Simulation summary

AlSnTe3 (No. 162), fixed AlGeTe3 cell by HSE06 => calculated band gap 0.9 eV
BeOsGe (No. 107), fixed BeOsSi cell by mBJ => calculated band gap 0.4 eV
MgCu2In2S5 (Cm), +1.5% biaxial strain in the (010) plane by HSE03 => calculated band gap 1.0 eV
BaBeGeO4 (No. 8) by HSE06 => calculated band gap 5.8 eV
rock-salt silver monochloride by PBE0 => calculated band gap 3.1 eV [measured: band gap = 3.0 eV]
Pd4Cu2InSn (No. 65) by HSE06 => calculated band gap 0.0 eV
ordered Ga0.5Al0.5Sb (No. 160) by HSE06 => calculated band gap 1.0 eV
HfZrSnSe6 (P312) by HSE06+D3(BJ) => calculated band gap 0.2 eV
TeAsCl (No. 156) by HSE06+D3 => calculated band gap 1.8 eV
CsH2N (No. 8), (100) biaxial strain, ε = -1% by HSE06 => calculated band gap 3.1 eV
ZnGePAs (No. 8) by HSE06 => calculated band gap 0.0 eV
ScTiPt4Al2 (No. 123), fixed ScTiNi4Al2 cell by r²SCAN+rVV10 => calculated band gap 0.0 eV
ordered In0.5Al0.5P0.75As0.25 (No. 115) by HSE12s => calculated band gap 1.9 eV
ordered Mg0.25Cd0.25Zn0.5Se0.5S0.5 (No. 5), (001) biaxial strain, ε = -0.75% by mBJ => calculated band gap 3.1 eV
Si2N2O (Cc) by HSE06 => calculated band gap 6.6 eV
Fr2CuAgS3O (No. 8) by HSE06 => calculated band gap 1.9 eV